Simulation summary

KAgS2O7 [P-1] / DFT-r2SCAN / atomic volume 14 Å3/atom
Cs2BeO2 [P21/c] / DFT-r2SCAN / atomic volume 22 Å3/atom
SnLiNaBr4 [Imma] / r2SCAN+rVV10 / atomic volume 29 Å3/atom
Al2Pd5Mg [Pbam] / DFT-r2SCAN / atomic volume 15 Å3/atom
TlCsGeOSe2 [C2/m] / r2SCAN+rVV10 / atomic volume 30 Å3/atom
Sn4CaSe6 [P1] / r2SCAN+rVV10 / atomic volume 28 Å3/atom
C15H17N3 [P-1] / r2SCAN+rVV10 / atomic volume 9 Å3/atom
PuFeSrO6 [P-31c] / r2SCAN+U / atomic volume 15 Å3/atom
CoYNaCl6 [P-31c] / r2SCAN+U+rVV10 / atomic volume 25 Å3/atom
U2NaO2Br6 [Immm] / r2SCAN+rVV10 / atomic volume 29 Å3/atom
Ag2USb2S6 [C2/m] / DFT-r2SCAN / atomic volume 24 Å3/atom
Sc4ZnN2S [P-6m2] / DFT-r2SCAN / atomic volume 15 Å3/atom
ThPd3Ba4O12 [R-3m] / DFT-r2SCAN / atomic volume 15 Å3/atom
Rb6Si10O23 [P-62m] / DFT-r2SCAN / atomic volume 17 Å3/atom; vs experiment: Rb6Si10O23 (Amm2): volume = 15.73 Å³/atom (diffraction)
MnMoTaTi [P4mm] / DFT-r2SCAN / atomic volume 16 Å3/atom
TiMn3MgO8 [C2/m] / r2SCAN+U / atomic volume 12 Å3/atom
CaIr2Al10 [Cmcm] / DFT-r2SCAN / atomic volume 16 Å3/atom
YPS [P4/nmm] / DFT-r2SCAN / atomic volume 19 Å3/atom
Au3NiLa2Ge4 [P-4m2] / DFT-r2SCAN / atomic volume 20 Å3/atom
ZnCdMg30O32 [P4/mmm] / DFT-r2SCAN / atomic volume 9 Å3/atom
Pu2LiKS4 [Cmcm] / DFT-r2SCAN / atomic volume 25 Å3/atom
GaCuV2 [Pmmm] / DFT-r2SCAN / atomic volume 13 Å3/atom
PtYCa2Ba [P4/mmm] / DFT-r2SCAN / atomic volume 37 Å3/atom
C14H28N2O4 [P-1] / r2SCAN+rVV10 / atomic volume 8 Å3/atom; vs experiment: volume = 8.64 Å³/atom (296 K, diffraction)
C8H14N2O9Sr [C2/c] / r2SCAN+rVV10 / atomic volume 9 Å3/atom
GaIrLaN [P4/nmm] / DFT-r2SCAN / atomic volume 17 Å3/atom
Au2RhBa5 [C2/c] / DFT-r2SCAN / atomic volume 39 Å3/atom
ordered Hf0.5Zr0.5Ag [P4mm] / DFT-r2SCAN / atomic volume 20 Å3/atom
Y3Ca [R-3m] / DFT-r2SCAN / atomic volume 36 Å3/atom
NpAlMgO6 [P-31c] / DFT-r2SCAN / atomic volume 11 Å3/atom
Sn4RhNiCa2 [Amm2] / DFT-r2SCAN / atomic volume 22 Å3/atom
ZnCuKS2 [Cmme] / DFT-r2SCAN / atomic volume 22 Å3/atom